Computed values

Crystal; Space group; System; Theory; Volume [Å³ per atom]; measured
RbNiBiF6; P3; -; HSE; 18.6; -
Tl2SiSe3; P-1, no. 2; -1.6% biaxial strain in the (001) plane; GGA-PBEsol; 27.3; -
BaGeP2Se8; C2/m, no. 12; -; AM05; 25.8; -
Zn2SO; Pm; -; HSE; 15.5; -
ZnHgCd2Se3S; Pmm2, no. 25; -; PBEsol+D3(BJ); 25.0; -
Pt2Rb4S2TeSe; Cm, no. 8; -; r²SCAN; 29.5; -
La2Rh4FeNiB2; I4/mmm; -; r²SCAN; 15.1; -
scandium indium zirconium oxide ScInZr2O4; Cmmm, no. 65; -; r²SCAN; 13.2; -
Al6P5As; C222, no. 21; +0.8% uniaxial strain along [010]; PET-MAD-S 1.6 (machine-learned potential); 21.0; -
TiSi2-type TiGe2; -; +2% biaxial strain in the (100) plane; HSE; 16.1; unstrained TiGe2 (Fddd): volume 15.97 Å³/atom (diffraction)
La2Ba2O2SeS2; C2/m, no. 12; -; TM; 26.1; -
Rh4Sn7Pb; P-43m; -; r²SCAN; 21.7; -
CsNa2As; R-3m; -; PET-MAD-S 1.6 (machine-learned potential); 34.0; -
AgCuLa2Zn2P4; Cm, no. 8; -; MACE-MPA-0 (machine-learned potential); 20.3; -
Hf3Bi; Pm-3n; -; WC; 22.0; -
cesium mercury bromide Cs2HgBr; Cmcm, no. 63; -; r2SCAN+SOC; 50.4; -